DFT results

According to DFT (PBEsol), dibarium nitride [R3̄m] has an atomic volume of 33.6 Å^3/atom. When it is measured, the volume is 35.03 Å³/atom (293 K, diffraction).
At the MACE-MPA-0+D3(BJ) (machine-learned potential) level, SnGe₂SiO₈ [Pm] shows a B_0 of 223 GPa.
At the HSE06@PBE level, the (010) face of Ga₂InP₂As [Imm2] (18.0 Å slab) shows a computed lowest direct bandgap of 1.637 eV.
According to PBE+D3(BJ), ordered InSe₀.₇₅S₀.₂₅ [C2/m] has an enthalpy of formation of -0.51 eV atom⁻¹.
At the DFT (PBEsol) level, Ti₄NbAl₂C₃ [R3m] shows a density of electronic states g(E) within roughly 0.4 eV on either side of the Fermi level of 0.349 states/eV per atom.
At the DFT (PBE) level, RuCoAl₂ [P4/mmm] shows a density of electronic states g(E) within roughly 0.2 eV on either side of the Fermi level of 0.555 states/eV per atom and a mean Fermi velocity ⟨v_F⟩ of 3.915 10⁵ m/s.
According to DFT (PBE), the (010) surface of HfTiO4 [P21/m] (7.7 Å film) (remark: doubtful: it includes the strain energy of another functional's geometry) has a surface energy per unit area of 0.49 J/m².
According to DFT (PBE), a Ga dopant on a Fe site in Sr₂RuFeO₆ [Fm3̄m] (on 1 of 4 sublattice sites) (remark: not the ground state) has a unit-cell edge length a of 7.896 angstrom, an average distance from the dopant site to its 6 nearest neighbors of 1.987 angstrom and a ΔV/V (per-atom volumes) of 0.486 %.
According to WC, NiCu₂ [Fm3̄m] (remark: doubtful: it includes the strain energy of another functional's geometry) has an enthalpy of formation of 0.49 eV atom⁻¹.
At the DFT-LDA level, a Cd dopant on a Ga site (next to 1 As and 3 Sb) in InGa₂SbAs₂ [P3m1] (25% Cd doping) shows a density of electronic states g(E) within roughly 0.4 eV on either side of the Fermi level of 0.161 states/eV per atom.
According to DFT (PBEsol), Si substituting for Al (site 3 of 3) in GaAl3O6 [R3] (16.7% Si) has a computed max. energy gap near E_F of 3.636 eV and a computed ε(lowest unoccupied) − ε(highest occupied) of 0.000 eV. In experiments on GaAl3O6 (alloy, R-3c), the band gap is 7.88 eV (film, XPS energy-loss onset).
At the r2SCAN+rVV10 level, a nanosheet of Zr₂TiSe₆ [C2/m] (2 layers thick) shows a valence band maximum below the vacuum level of 5.74 eV.